DFT results

According to r2SCAN meta-GGA, SrPtAs [P63/mmc] has a highest phonon frequency of 221 cm-1, a mean phonon frequency of 113 cm-1, a Debye temperature of the mean phonon frequency of 218 K, a widest phonon gap of 65 cm-1, a zero point energy of 21.1 meV/atom and an isochoric specific heat at 298 K of 0.203 J/(g K). As measured, SrPtAs (P63/mmc) has a Debye temperature of 241 K (calorimetric, low-temperature heat capacity).
At the r2SCAN+rVV10 level, Pd(SO4)2 [C2/m] shows a highest phonon frequency of 1351 cm-1, a highest longitudinal phonon frequency at gamma of 1348 cm-1, a mean phonon frequency of 514 cm-1, a Debye temperature of the mean phonon frequency of 987 K, a widest phonon gap of 229 cm-1 and a zero point energy of 95.7 meV/atom.